DFT results

In2ScAlN4 [Cm], uniaxial ε_[100] = +2%, ε⊥ = 0 / PBE / me* 0.17 m0
InBPSb [P3m1] / HSE06 / calculated E_gap 0.0 eV
rhombohedral BTO, +0.8% uniaxial strain parallel to [0001] / rigid-ion Morse (force field) (remark: doubtful) / mean atomic volume 13 Å³ per atom; vs lab value: unstrained BaTiO3 (R3m): volume = 12.84 Å³/atom (diffraction)
VTi3Si2Ge2 [Pm], (010) biaxial strain, ε∥ = +2.4%, ε⊥ = 0 / vdW-DF-cx / electronic density of states near the Fermi level (within about 0.2 eV) 0.556 states/eV per atom / strain energy 16.67 meV/atom / direction-averaged in-plane stress σip (positive for tension) 6.966 GPa